## ZrNbN2 (I41/amd)
DFT (LDA) results
remark: doubtful: it includes the strain energy of another functional's geometry
E_form: -1.99 eV per atom

## cerium(III) vanadate (CeVO4) (I41/amd), under biaxial strain of +1.6% in the (100) plane
DFT-PBE results
V/N: 15.0 Å³/atom
experiment: unstrained CeVO4 (I41/amd): volume 14.73 Å³/atom (diffraction)

## Cu4MgO5 (I-4m2)
PET-OMat-S (machine-learned potential) results
V/N: 11.7 Å³/atom

## alpha-trisilicon tetranitride, under biaxial strain of -0.75% in the (0001) plane
DFT-PBE results
strain energy: 1.861 meV per atom
mean biaxial stress (tension positive): -3.579 GPa

## GaIn3P3As (Pmm2), under biaxial strain of +2.4% in the (001) plane
DFT-PBEsol results
V/N: 25.1 Å³/atom

## Sn8CuAu (C222), uniaxial [010] strain of -1%
DFT-PBE results
lattice parameter b: 11.61 Å

## Sn3GeSi2N8 (Pm), uniaxial [010] strain of +1.5%
DFT-PBE results
distance from N to its farthest first-shell neighbor: 2.085 Å
average strain perpendicular to the loading direction: -0.258 %

## Ti2WV2C5 (R-3m)
rev-vdW-DF2 results
V/N: 9.7 Å³/atom

## cubic perovskite barium metastannate
revPBE results
VRH shear modulus G: 86.29 GPa
Young's modulus (Voigt–Reuss–Hill average): 207.3 GPa
C11: 233.2 GPa
C12: 57.01 GPa
C44: 85.10 GPa
VRH Poisson's ratio: 0.201
experiment: shear modulus 99.9 GPa (ceramic, 298 K, 95% dense), Young's modulus 244 GPa (powder, ultrasonic pulse-echo), Poisson's ratio 0.22 (ceramic, 298 K, 95% dense, derived from measured E and G)

## MoVN2 (P-6m2)
DFT-PBE results
D_calc: 7.722 g/cc
average nearest-neighbor distance: 2.107 Å
a: 2.842 Å
lattice constant c: 10.75 Å
mean bond length between the V site and its 6 nearest neighbours: 2.078 Å

## Ti2SiGe (C2/m), +3.6% shear strain between [001] and [010]
DFT (r2SCAN) results
DOS within ~0.2 eV of E_F: 0.531 states/eV per atom
⟨v_F⟩: 3.760 10⁵ m/s
strain energy: 3.385 meV per atom
tangential stress: 1.991 GPa

## anatase (titanium(IV) oxide), uniaxial [001] strain of +2%, laterally clamped
PET-OMAD-S (machine-learned potential) results
strain energy: 2.679 meV per atom
uniaxial stress (tension positive): 3.778 GPa

## Ti2ZrHfO8 (Pmm2)
DFT-PBEsol results
theoretical smallest valence-to-conduction band gap at the same k-point: 2.218 eV

## Zr2Hf3N5 (I4/mmm)
DFT-PBEsol results
V/N: 11.5 Å³/atom

## Nb3ZrC2N2 (Pm)
DFT (r2SCAN) results
mean bond length between the Zr site and its 6 nearest neighbours: 2.317 Å

## W3MoS2Se6, atomically thin sheet
PW91 results
theoretical band gap: 1.55 eV